ZrSHBr, sheet by HSE => calculated maximum gap around the Fermi energy 3.006 eV, calculated energy gap between occupied and unoccupied states 3.006 eV
monoclinic RbGaP in C2/m, neutral V_Ga center, supercell size: 36 atoms by GGA-PBEsol => calculated maximum gap around the Fermi energy 0.365 eV, calculated energy gap between occupied and unoccupied states 0.000 eV
Cu2ZnSiS4 in Pc, Sb substituting for Si, 1 in 4 by HISS => calculated maximum gap around the Fermi energy 1.277 eV, calculated energy gap between occupied and unoccupied states 0.964 eV, net μ_spin per cell 1 μB, largest atomic spin magnetic moment 0.167 μB; vs experimental value: undoped Cu2ZnSiS4 (orthorhombic, wurtzite-derived, Pmn21): band gap = 2.94 eV
trigonal ZnCdTe2 in P3m1, P_Te center (site 5 of 6), sublattice concentration 1/18 by r²SCAN => calculated maximum gap around the Fermi energy 1.219 eV, calculated energy gap between occupied and unoccupied states 0.000 eV
triclinic Ga2Al3AsSb4 in P1, P_Sb center (site 2 of 4), sublattice concentration 1/12 by GGA-PBEsol => calculated maximum gap around the Fermi energy 0.430 eV, calculated energy gap between occupied and unoccupied states 0.430 eV
monoclinic V3GaO8 in Cm, Ti_V center (site 1 of 3), dopant: Ti, 16.7% by HSE (remark: doubtful: the cells may differ in a second way, such as a distortion that only some of them made, so their differences needn't come from the stated change) => calculated maximum gap around the Fermi energy 2.094 eV, calculated energy gap between occupied and unoccupied states 2.094 eV
trigonal CaAg2Se2 in P-3m1 by r2SCAN-L => calculated maximum gap around the Fermi energy 0.895 eV, calculated energy gap between occupied and unoccupied states 0.895 eV
stannite-type Cu2CdSnS4 by GGA-PBEsol => calculated maximum gap around the Fermi energy 0.382 eV, calculated energy gap between occupied and unoccupied states 0.028 eV; vs experimental value: band gap = 1.4 eV (tetragonal)
rhombohedral Pb2TiSnO6 in R3, Bi_Pb center (site 2 of 2), sublattice concentration 1/8 by SOGGA11 => calculated maximum gap around the Fermi energy 2.627 eV, calculated energy gap between occupied and unoccupied states 0.000 eV
RbK3Au2P2 in Pm by DD-r2SCANH => calculated maximum gap around the Fermi energy 1.962 eV, calculated energy gap between occupied and unoccupied states 1.962 eV
LiNbO3-type MgTiO3 in R3c, Er_Mg center, sublattice concentration 1/8 by HSE (remark: doubtful) => calculated maximum gap around the Fermi energy 2.170 eV; vs experimental value: undoped MgTiO3 (R-3): band gap = 3.7 eV (298 K)
monoclinic Ba2GeAs2 in P2_1/c, Sb_As center (site 2 of 2), sublattice concentration 1/16 by B3PW91 => calculated maximum gap around the Fermi energy 1.378 eV, calculated energy gap between occupied and unoccupied states 1.378 eV
beta-As2Te3 in R-3m, Y substituting for Te (3-fold site), 1 in 21 by HSE06+D3(BJ) => calculated maximum gap around the Fermi energy 0.653 eV, calculated energy gap between occupied and unoccupied states 0.000 eV; vs experimental value: undoped As2Te3 (amorphous): optical gap = 0.83 eV (300 K, liquid quenched)
monoclinic SrWO4 in C2/c by HISS (remark: doubtful: the cell isn't fully relaxed) => calculated maximum gap around the Fermi energy 7.058 eV, calculated energy gap between occupied and unoccupied states 7.058 eV
trigonal InGa2P3 in P3m1, neutral V_Ga center (site 3 of 4), supercell size: 36 atoms by HSE (remark: doubtful) => calculated maximum gap around the Fermi energy 0.771 eV, net μ_spin per cell 0.500 μB, largest atomic spin magnetic moment 0.065 μB
Mg3CdZn2Te6 in P1 by DD-RSH-CAM => calculated maximum gap around the Fermi energy 2.711 eV, calculated energy gap between occupied and unoccupied states 2.711 eV
rhombohedral PtN2O2 in R-3m, Ag_Pt center, sublattice concentration 1/7 by CAM-B3LYP => calculated maximum gap around the Fermi energy 2.252 eV, calculated energy gap between occupied and unoccupied states 0.000 eV, net μ_spin per cell 3 μB, largest atomic spin magnetic moment 0.796 μB
orthorhombic Sc2InAl2N5 in Imm2 by TM => calculated maximum gap around the Fermi energy 1.459 eV, calculated energy gap between occupied and unoccupied states 1.459 eV
rhombohedral YSc2AlN4 in R-3m, neutral Al_Sc center, supercell size: 32 atoms by HSE => calculated maximum gap around the Fermi energy 1.307 eV, calculated energy gap between occupied and unoccupied states 1.307 eV
InGa2PAs2 in Cm, S substituting for As (next to 3 Ga and 1 In), 1 in 12 by SOGGA => calculated maximum gap around the Fermi energy 0.303 eV, calculated energy gap between occupied and unoccupied states 0.000 eV
tetragonal B2CS in I-42d, Ga_B center, sublattice concentration 1/32 by r2SCAN+rVV10 (remark: doubtful: the cell isn't fully relaxed) => calculated maximum gap around the Fermi energy 1.505 eV, calculated energy gap between occupied and unoccupied states 1.505 eV
cubic ZrRuIrAl in F-43m, Co_Ru center, sublattice concentration 1/8 by HSE => calculated maximum gap around the Fermi energy 0.503 eV, calculated energy gap between occupied and unoccupied states 0.000 eV, net μ_spin per cell 1 μB, largest atomic spin magnetic moment 1.667 μB
triclinic Cu2HfSe3 in P-1, Cl_Se center (next to 3 Cu and 3 Hf), sublattice concentration 1/12 by MS-B86bl => calculated maximum gap around the Fermi energy 0.726 eV, calculated energy gap between occupied and unoccupied states 0.000 eV
monoclinic ZrO2 in P21/c, Cd substituting for Zr, 1 in 8 by HSE => calculated maximum gap around the Fermi energy 3.813 eV, calculated energy gap between occupied and unoccupied states 0.788 eV, net μ_spin per cell 2 μB, largest atomic spin magnetic moment 0.617 μB; vs experimental value: undoped ZrO2 (P21/c): band gap = 5.5 eV
orthorhombic FrHO in Cmc2_1, S_O center, dopant: S, 12.5% by r²SCAN => calculated maximum gap around the Fermi energy 2.600 eV, calculated energy gap between occupied and unoccupied states 2.600 eV
orthorhombic SrScPO in Pmc2_1, neutral V_Sr center, supercell size: 32 atoms by r²SCAN => calculated maximum gap around the Fermi energy 1.851 eV, calculated energy gap between occupied and unoccupied states 0.000 eV
AgCd2InS4 in Cm, Bi substituting for S (next to 1 Ag, 1 Cd and 2 In), 1 in 16 by HSE (remark: doubtful: the cell isn't fully relaxed) => calculated maximum gap around the Fermi energy 0.387 eV, calculated energy gap between occupied and unoccupied states 0.000 eV
monoclinic Cu2Al2STe3 in C2, Br_Te center (site 1 of 2), sublattice concentration 1/12 by GGA-PBEsol => calculated maximum gap around the Fermi energy 0.892 eV, calculated energy gap between occupied and unoccupied states 0.000 eV
monoclinic B48C11As in Cm by r²SCAN => calculated maximum gap around the Fermi energy 2.917 eV, calculated energy gap between occupied and unoccupied states 0.000 eV
Li4UO5 in I4/m, Se substituting for O (next to 5 Li and 1 U), 1 in 20 by HSE => calculated maximum gap around the Fermi energy 3.029 eV, calculated energy gap between occupied and unoccupied states 3.029 eV
wurtzite GaAs by r2SCAN50 => calculated maximum gap around the Fermi energy 3.604 eV, calculated energy gap between occupied and unoccupied states 3.604 eV; vs experimental value: GaAs (phase not stated): band gap = 1.4 eV (n+ layer, rounded value)
trigonal GeSi2 in P-3m1 by HSE => calculated maximum gap around the Fermi energy 0.767 eV, calculated energy gap between occupied and unoccupied states 0.767 eV